Calculated properties

Compound & Symmetry & System & lab value & Method & Atomic volume [Å3/atom] \\
\hline
CO2 & Pnma & at 2 GPa & CO2 (Pa-3) at ambient pressure: volume = 14.82 Å³/atom (150 K, diffraction) & HSE06+D3 & 12.9 \\
PGaO2S & P4mm & - & - & SevenNet-l3i5+D3(BJ) (machine-learned potential) & 14.3 \\
BCo$_{3}$Sc & Pm-3m & - & - & rSCAN & 11.3 \\
LuS$_{4}$Ta & C2/c & uniaxial strain ∥ [001]: +1.5% & - & HSE12+SOC & 21.1 \\